Within PBEsol, CdZnTe2 (P-4m2) is found to have a cell volume per atom of 30.7 Å³ per atom.

As4 Ga5 Sb1 (Cm, No. 8) was studied in PET-OMat-S (machine-learned potential), where its G$_{VRH}$ equals 35.76 GPa and its modulus of elasticity (Hill average) equals 88.23 GPa.

Within PET-OMat-S (machine-learned potential), As1 In4 P3 (Cm, No. 8) is found to have an enthalpy of formation of -0.23 eV/atom.

Within PBE, rhenium sulfide selenide (P$\bar{6}$m2, No. 187) (remark: doubtful: it includes the strain energy of another functional's geometry) is found to have an enthalpy of formation of -0.16 eV/atom.

Within PBE, Cu2InAlO4 (P-3m1) is found to have a c$_{33}$ of 406.8 GPa, a c$_{44}$ of 26.43 GPa, a ν$_{VRH}$ of 0.347, a speed of sound (longitudinal, polycrystalline) of 5.953 km/s, a polycrystalline shear wave velocity of 2.878 km/s and an elastic Debye temperature θ$_D$ of 418.5 K.

Within PBE, Hf1 O8 Si2 Zr1 (Pm, No. 6) (lattice parameters set to HfZrTi$_2$O$_8$ values) is found to have a reciprocal of the direction-averaged inverse hole effective mass of 2.226 m0.

Within PET-OMAD-S (machine-learned potential), α-cristobalite GeO2 (P41212) (remark: without LO-TO splitting) is found to have a highest phonon wavenumber at q = 0 (without LO–TO splitting) of 903 cm-1. Experiment gives GeO2 (rutile-type, P42/mnm) a highest zone-centre phonon of 873 cm⁻¹ (300 K, micro-Raman spectroscopy).

Within PBE, Cd3 S2 Se2 Zn1 (Pm, No. 6) (uniaxial strain ε = +0.75% along [010]) is found to have a calculated min. direct gap of 0.640 eV.

Bi1 In2 Sb1 Te6 (R3m, No. 160) ((001)-plane biaxial strain: -2%) was studied in SevenNet-0+D3(BJ) (machine-learned potential), where its cell volume per atom equals 30.8 Å³ per atom.

Co1 Ni1 Pt1 (Imm2, No. 44) (uniaxial strain ε = +0.75% along [100]) was studied in CHGNet 0.3.0 (machine-learned potential), where its energy relative to the unstrained structure equals 0.301 meV/atom and its longitudinal stress in uniaxial tension (+) or compression (−) equals 0.922 GPa.

Within PBE, Li1 Na1 Nb1 O6 Ta1 (R3, No. 146) (uniaxial strain ε = +3.6% along [0001]) is found to have a calculated min. direct gap of 4.288 eV.

VCr3F12 (I4/mmm) was studied in r²SCAN, where its maximum local spin moment equals 2.830 μ_B.